Simulation summary

1. Pd2CuSn in Pmma: PET-MAD-S 1.6 (machine-learned potential) Voigt–Reuss–Hill shear modulus 36.83 GPa, Hill Young's modulus EH 100.7 GPa, Poisson's ratio (Voigt–Reuss–Hill average) 0.367, vL (polycrystal) 4.070 km/s, polycrystalline transverse sound velocity 1.865 km/s, Debye temperature from elastic constants 251.0 K
2. Bi1 C2 Sb3 Y8 in Amm2: r2SCAN ΔHf -0.97 eV per atom
3. CoCl2 in P-3m1: GW (G0W0@r²SCAN) calculated E_gap 3.31 eV [experiment: CoCl2 (R-3m): optical gap 3.35 eV (single crystal, charge-transfer absorption edge)]
4. Ge1 Li2 O3 in Imm2: PBEsol electron effective mass 0.47 m0
5. CoGaAl2 in Cmcm, -2% biaxial strain in the (010) plane: PET-OMat-S (machine-learned potential) total energy per atom referenced to zero strain 6.124 meV atom⁻¹, direction-averaged in-plane stress σip (positive for tension) -3.547 GPa
6. In1 Pd7 in I4/mmm, -4.5% [001] uniaxial strain: r2SCAN average strain perpendicular to the loading direction 2.160 %
7. Hf1 Ni4 Zr1 in F-43m: MN15-L density of states N(E) averaged over approximately EF ± 0.2 eV 0.874 states/eV per atom
8. Mg1 Pb4 S1 Se4 in I4/m, -0.5% equibiaxial strain in (001): HSE06 a-axis length 9.406 Å, unit-cell parameter c 6.098 Å, calculated density 7.394 g/cm^3, mean distance to the closest neighbouring atom 2.807 Å, shortest S nearest-neighbour distance 2.888 Å, largest S–ligand distance in the first coordination shell 3.049 Å
9. Hf1 Ni7 in P-6m2: HSE06 (remark: doubtful: the cell isn't fully relaxed) ΔHf -0.13 eV per atom
10. Ag3 Sn1 in P63/mmc, +1.6% equibiaxial strain in (10-10): HSE06 calculated E_gap 0.00 eV [experiment: unstrained Ag3 Sn1 (Pmmn): band gap 0 eV (a metal, no gap)]
11. Hg2 Mg1 O3 in Cmc21: SevenNet-l3i5 (machine-learned potential) (remark: without LO-TO splitting) top zone-centre optical mode 498 cm⁻¹
12. RbAg2TlSe2 in P-3m1: HSE06 atomic volume 28.5 Å³ per atom
13. Cs1 Na1 P2 Zn2 in P4mm: MACE-MPA-0 (machine-learned potential) atomic volume 25.1 Å³ per atom
14. Al3 Ru2 in I4/mmm, +1.5% [100] uniaxial strain: r2SCAN (remark: doubtful: the average over energy may be far from the value at the Fermi level itself, and can even change the other way) density of states N(E) averaged over approximately EF ± 0.2 eV 0.229 states/eV per atom
15. USb2 in Pnma: r2SCAN (remark: doubtful: differences from other cells or methods may come from unequal k-meshes, smearings or other settings) spin polarization around the Fermi energy 56.69 %
16. C14H14N4O6 in P-1, +3% uniaxial strain along [100], other dimensions held: HSE06+D3(BJ) calculated direct band gap 3.549 eV
17. Cu6 Ni1 Pt3 Sc6 in P-6, at 1.5 GPa: r2SCAN calculated E_gap 0.00 eV
18. Fe1 Ga1 Mn2 in F-43m: r2SCAN (remark: doubtful) atomic volume 12.6 Å³ per atom
19. Ag2 Bi4 Mg2 Sr3 in P-3m1, +2.4% equibiaxial strain in (0001): r2SCAN lattice strain Δd/d0 of the (0001) planes -1.603 %
20. Cl2 I2 K2 Mg1 in I4/mmm, at 1 GPa: PBEsol threshold energy for strong absorption (10 per micrometer) 5.068 eV, power reflection coefficient at 589 nm 10.82 %, optical constant n at 589 nm 1.980, k (589 nm) 0.000, optical constant n at 193 nm 2.590, k (193 nm) 1.459
21. BaPd2S4 in P21/m, -0.8% biaxial strain in the (001) plane: r2SCAN calculated direct band gap 1.225 eV
22. Ga1 P2 Zr6 in P-62m: LDA+SOC atomic volume 18.3 Å³ per atom
23. Al3 Fe2 Hf3 Rh1 in P-62m: HSE06 atomic volume 15.8 Å³ per atom
24. Lu2 S3 in Pnma: PBEsol atomic volume 19.6 Å³ per atom
25. Zr5Te4 in I4/m, -1.5% biaxial strain in the (001) plane: revTPSS density of states N(E) averaged over approximately EF ± 0.2 eV 0.584 states/eV per atom
26. Au2 Cd3 Sc2 in R-3m, -1.2% equibiaxial strain in (0001): PET-MAD-S 1.6 (machine-learned potential) atomic volume 20.3 Å³ per atom
27. As1 La4 S3 in R-3m: PET-OMat-S (machine-learned potential) atomic volume 26.4 Å³ per atom
28. Co1 Ir1 Si2 V2 in P-4m2, +2% [110] uniaxial strain: HSE06 a-axis length 3.921 Å, unit-cell parameter c 11.08 Å, calculated density 7.981 g/cm^3, mean distance to the closest neighbouring atom 2.382 Å, shortest Co nearest-neighbour distance 2.344 Å, largest Co–ligand distance in the first coordination shell 2.364 Å
29. F6 Ni1 Sb1 in R-3, at 3 GPa: r2SCAN calculated E_gap 0.00 eV
30. Fe5 Mn4 Zr1 in P4/mmm, at 6 GPa: PBEsol polycrystalline transverse sound velocity 3.090 km/s, Debye temperature from elastic constants 461.9 K
31. C2 P1 Se1 Zr4 in P-6m2: PBEsol bulk modulus B 175 GPa
32. C1 Ti6 in P-31m, at the lattice parameters of Hf6C: PBEsol density of states N(E) averaged over approximately EF ± 0.2 eV 1.226 states/eV per atom